DFT results

Within r²SCAN+D4, 1T-platinum disulfide is found to have a magnetic moment per atom of 0.0 μ_B/atom.

ReTi₂Zn (Fm3̄m, #225) was studied in DFT-r2SCAN, where its formation enthalpy equals -0.4 eV/atom.

Within DFT-r2SCAN, LiPd₆Zn₂ (P4₂/mnm, #136) is found to have an average volume per atom of 14 Å³/atom.

YVO4 (I41/amd) was studied in r²SCAN+rVV10, where its incompressibility equals 144 GPa. When it is measured, the bulk modulus is 130 GPa (powder, high-pressure X-ray diffraction in nitrogen).

Zr3AlN (Cmcm) was studied in DFT-r2SCAN, where its formation enthalpy equals -1.1 eV/atom.

a CaO₄Y₂(1 0 0) slab (Fd3̄m, #227) was studied in DFT-r2SCAN (remark: may be polar), where its specific surface energy equals 1.6 J m-2.

Tantalum-site iron (Fe_Ta) in As₃Ba₃OTa (Pnma, #62) was studied in the study of a defect (r²SCAN+rVV10, against HSE06's band edges), where its E_f(defect) at E_F = (E_V + E_C)/2 for the most favorable chemical potentials equals 1.84 eV and its mid-gap defect formation energy minimised over sites and allowed chemical potentials equals 1.84 eV.

CaO₇Ti₃ (Pnma, #62) was studied in DFT-r2SCAN, where its magnetic moment per atom equals 0.0 μ_B/atom.

Within DFT-r2SCAN, CaO₆Pt₃ (Cmmm, #65) is found to have a theoretical energy gap of 0.3 eV.

Fe₂Si₃Y₃ (Cmcm, #63) (compare: mixture) was studied in RPBE against the same mixture relaxed again, where its RPBE reaction energy for formation from the competing phases equals -21 meV/atom.

DyGePd₅ (P4/mmm, #123) was studied in RPBE (remark: −0.72 eV on another face), where its RPBE adsorption energy of H equals -0.27 eV.

A neutral Se vacancy in AgCd2GaSe4 (Cm) was studied in r²SCAN+rVV10, where its change in total supercell magnetisation on introducing a vacancy equals 0.00 μ_B.

Ba₃O₉Sm₂W (P3̄m1, #164) was studied in DFT-r2SCAN, where its average volume per atom equals 16 Å³/atom.

Within DFT-r2SCAN, Hf₂N₃Sr (P3̄m1, #164) is found to have a ρ_calc of 10.15 g/cm3, an energy above the convex hull of competing phases of -7 meV/atom, an E_coh per atom of 6.54 eV/atom and a total density of states (TDOS) at E_F of 0.21 per eV per atom.

PdRuSc₂ (P4/mmm, #123) was studied in DFT-r2SCAN, where its energy cost of the most favourable interchange of two atoms of different species equals 0.59 eV.

The (111) surface of B2 ScRh (Pm-3m) was studied in r²SCAN+rVV10, where its work function φ equals 3.7 eV.

Ga₃MnNi₄ (R3̄m, #166) was studied in DFT-r2SCAN, where its formation enthalpy equals -0.4 eV/atom.

MoO₅Ta (C2/c, #15) was studied in DFT-r2SCAN, where its magnetic moment per atom equals 0.0 μ_B/atom.

Indium-site zinc (Zn_In) in BaIn₂Te₄ (Cccm, #66) was studied in r²SCAN+rVV10, against HSE06's band edges, where its depth ΔE of the deepest defect level from the closer of E_c and E_v equals 0.43 eV, its donor level below the CBM equals 1.31 eV, its acceptor ionisation energy (E_A − E_V) equals 0.43 eV, its classical capture barrier equals 0.47 eV and its acceptor-related emission peak energy equals 0.85 eV.

Within DFT-r2SCAN, Cd5OS4 (I-4) is found to have an incompressibility of 68 GPa.

Within DFT-r2SCAN, BaPt₂SbSn (P2₁/m, #11) is found to have a ρ_calc of 10.55 g/cm3, an energy above the convex hull of competing phases of 3 meV/atom, an E_coh per atom of 4.74 eV/atom and a total density of states (TDOS) at E_F of 0.45 per eV per atom.

Within a search for surface states (r²SCAN), O₈SiZr₃ (I4̄2m, #121) (remark: may differ on a face or cut of like energy) is found to have a theoretical in-gap extent of unoccupied surface states below the bulk CBM of 0.10 eV, a theoretical band gap narrowing due to occupied surface states of 0.25 eV and a theoretical energy range of the band gap covered by surface states of 0.35 eV.

Within r²SCAN+rVV10, the (110) surface of BaAu2Bi2 (P21/m) is found to have a work function φ of 3.5 eV.

Within r²SCAN+rVV10, Ba₄GeSe₈Si (Pmc2₁, #26) is found to have a formation enthalpy of -1.6 eV/atom.

TaMn3 (P3m1) was studied in DFT-PBEsol (remark: 28% if the elements aren't told apart), where its proportion of the equilibrium particle surface occupied by the dominant facet type equals 18 %.

Within DD-RSH-CAM with spin-orbit coupling, CaGeSr (Pnma, #62) is found to have a theoretical energy gap of 0.8 eV.

Within r²SCAN+rVV10, the (10-1) surface of Y3SnTe2 (C2/c) is found to have a work function φ of 3.4 eV.

Within DFT-r2SCAN, Al₃₁O₄₈Re (R3, #146) is found to have a theoretical energy gap of 0.9 eV.

A neutral nitrogen monovacancy (V_N) in CoHf₆N₄ (Cmcm, #63) (N-rich limit) was studied in DFT-r2SCAN, where its E_form equals 3.8 eV.

The beryllium interstitial (Beᵢ) in Sc₂(CN₂)₃ (scandium carbodiimide) (R3̄c, #167) was studied in DFT-r2SCAN (remark: with the framework broken), where its binding energy for single-Be insertion equals -2.33 eV.

Within DFT-r2SCAN, Hf₃NNb₃ (Fd3̄m, #227) is found to have a modulus of elasticity in shear of 61 GPa and an elastic modulus of 162 GPa.

LaMgNaO₆Te (P2₁/m, #11) was studied in DFT-r2SCAN, where its single-particle level of the hole polaron measured from the VBM equals 2.30 eV and its self-trapped hole (STH) binding energy equals 0.834 eV.